[r2SCAN meta-GGA] half-Heusler MnPtSb: volume = 20 Å³ per atom [observed: volume 19.86 Å³/atom (diffraction)]
[r2SCAN meta-GGA] Mo5As4 [I4/m]: volume = 17 Å³ per atom
[r2SCAN+rVV10] Sc4Au3Al [R-3m]: volume = 19 Å³ per atom
[r2SCAN+rVV10] CdSe2O5 [C2/c]: volume = 15 Å³ per atom [observed: volume 14.89 Å³/atom (298 K, diffraction)]
[HSE06 hybrid DFT] CsLuCdTe3 [Cmcm]: volume = 38 Å³ per atom [observed: volume 36.40 Å³/atom (293 K, diffraction)]
[HSE06 hybrid DFT] lutetium arsenate (LuAsO4) [I41/amd]: volume = 13 Å³ per atom [observed: volume 12.53 Å³/atom (diffraction)]
[r2SCAN+rVV10] SrCa3O4 [Pm-3m]: volume = 15 Å³ per atom
[HSE06 hybrid DFT] AlSiCN [Pmc21]: volume = 10 Å³ per atom